Simulation summary

At the SevenNet-l3i5 (machine-learned potential) level, rhombohedral Ti₂CoCuAl₄ [R3̄m] (remark: without LO-TO splitting) shows a highest zone-center phonon of 369 cm⁻¹.

At the PET-MAD-S 1.6 (machine-learned potential) level, tetragonal ScInAl₂N₄ [P4/mmm] (remark: without LO-TO splitting) shows a highest zone-center phonon of 677 cm⁻¹.

According to MACE-MPA-0 (machine-learned potential), TiPt2Al5 [P2/m] (remark: without LO-TO splitting) has a highest zone-center phonon of 294 cm⁻¹.

According to SevenNet-l3i5 (machine-learned potential), monoclinic Ba₂SnSe₂S₂ [P2₁/m] (remark: without LO-TO splitting) has a highest zone-center phonon of 328 cm⁻¹.

At the PBEsol level, orthorhombic Mn₄P₂O₉ [Pnma] (remark: without LO-TO splitting) shows a highest zone-center phonon of 1127 cm⁻¹.

According to WC, orthorhombic Sb₂GaP₂As [Imm2] (remark: without LO-TO splitting) has a highest zone-center phonon of 335 cm⁻¹.

At the MACE-MPA-0+D3(BJ) (machine-learned potential) level, tetragonal Cs₄CrS₄ [I4̄2m] (remark: without LO-TO splitting) shows a highest zone-center phonon of 406 cm⁻¹.

At the PET-OMat-S (machine-learned potential) level, Zr3Ti3Sn2Ge [P-62m] (remark: without LO-TO splitting) shows a highest zone-center phonon of 299 cm⁻¹.

According to PET-OMat-S (machine-learned potential), monoclinic In₂WO₆ [C2/m] (remark: without LO-TO splitting) has a highest zone-center phonon of 895 cm⁻¹.

According to LDA, GaSnBi2 [Fm-3m] (remark: without LO-TO splitting) has a highest zone-center phonon of 90 cm⁻¹.

According to PBEsol, trigonal Ca₂BiI [P3m1] (remark: without LO-TO splitting) has a highest zone-center phonon of 205 cm⁻¹.

According to r²SCAN, cubic NpAl₃ [Pm3̄m] (remark: not the ground state; without LO-TO splitting) has a highest zone-center phonon of 278 cm⁻¹.

According to PBEsol, Cd4MnPd5 [P4/mmm] (remark: not the ground state; without LO-TO splitting) has a highest zone-center phonon of 233 cm⁻¹.

At the PBEsol level, orthorhombic BaHfSe₃ [Amm2] (remark: without LO-TO splitting) shows a highest zone-center phonon of 230 cm⁻¹.

At the PET-OMat-S (machine-learned potential) level, orthorhombic Ni₆AgAl₂ [Fmmm] (remark: without LO-TO splitting) shows a highest zone-center phonon of 341 cm⁻¹.

At the PET-OMAD-S (machine-learned potential) level, monoclinic Sc₆AlGaN₈ [C2] (remark: without LO-TO splitting) shows a highest zone-center phonon of 669 cm⁻¹.

At the GFN1-xTB (tight binding) level, tetragonal In₈As₇Sb [P4̄m2] (remark: without LO-TO splitting) shows a highest zone-center phonon of 228 cm⁻¹.

When unstrained CdO (rocksalt, Fm-3m) is measured, the highest zone-centre phonon is 262 cm⁻¹ (infrared measurements). At the PET-OMat-S (machine-learned potential) level, wurtzite CdO [P63mc] (+2% uniaxial strain along [11-20], other dimensions held) (remark: without LO-TO splitting) shows a highest zone-center phonon of 411 cm⁻¹.

According to PBEsol, tetragonal NaAlSi [P4/nmm] (biaxially strained by +1% in the (001) plane) (remark: without LO-TO splitting) has a highest zone-center phonon of 392 cm⁻¹.

According to PBEsol, orthorhombic CuCoSnSe₄ [Imma] (remark: without LO-TO splitting) has a highest zone-center phonon of 282 cm⁻¹.

According to r²SCAN, triclinic Li₂ZnBr₂I₂ [P1] (remark: without LO-TO splitting) has a highest zone-center phonon of 324 cm⁻¹.

According to PET-OMAD-S (machine-learned potential), rhombohedral Hf₂BiN [R3m] (remark: without LO-TO splitting) has a highest zone-center phonon of 445 cm⁻¹.

At the PBEsol level, orthorhombic Ga₂BiSbO₈ [Immm] (remark: without LO-TO splitting) shows a highest zone-center phonon of 727 cm⁻¹.

According to PET-MAD-S 1.6 (machine-learned potential), monoclinic Ga₅BN₅P [Cm] (remark: without LO-TO splitting) has a highest zone-center phonon of 879 cm⁻¹.